HSE06 predicts that a Zn dopant on a Cd site in wurtz-stannite Ag₂CdS₄Si (1 of 4 replaced) has a calculated largest energy gap near the Fermi level of 2.278 eV and a calculated energy gap between occupied and unoccupied states of 2.278 eV. Experimentally, undoped Ag2CdS4Si (Pmn21) has a band gap of 2.56 eV (powder, diffuse reflectance).

PET-OMat-S (machine-learned potential) predicts that PtPdV6Ge4 in Pm has a mean atomic volume of 14.4 A^3/atom.

r²SCAN+rVV10 predicts that Co substituting for Ni in NiCu2Al2 in R-3m (1 in 7) has a density of states within about 0.4 eV of the Fermi energy of 0.491 states/eV per atom, a spin polarization near the Fermi level of -29.14 %, a net spin magnetic moment per cell of 4.716 Bohr magnetons and a maximum local spin moment of 2.040 Bohr magnetons.

MACE-MPA-0 (machine-learned potential) predicts that the (010) surface of Cu2Ni3Sn2 in Cm (3.9 Å film) has a surface energy of 0.96 J m-2.

r²SCAN predicts that AlGaNP in No. 26 has a mean atomic volume of 15.1 A^3/atom.

HSE06 predicts that the (311) surface of CaF2 in Fm-3m (9.8 Å film) has an ionization potential (IP) of 8.91 eV. Measurements on CaF2 (Fm-3m) find an ionisation energy of 11.96 eV (printed as work function, counted from valence band top).

PBEsol gives Cu₂Ga₂S₂Se₃Zn in No. 8 a mean atomic volume of 20.3 A^3/atom.

PBEsol+DMFT predicts that CrS₄V₂ in No. 2 has a long-time d-shell moment in the paramagnet (maximum over sites) of 2.849 Bohr magnetons and a largest instantaneous d-electron local moment of 3.176 Bohr magnetons.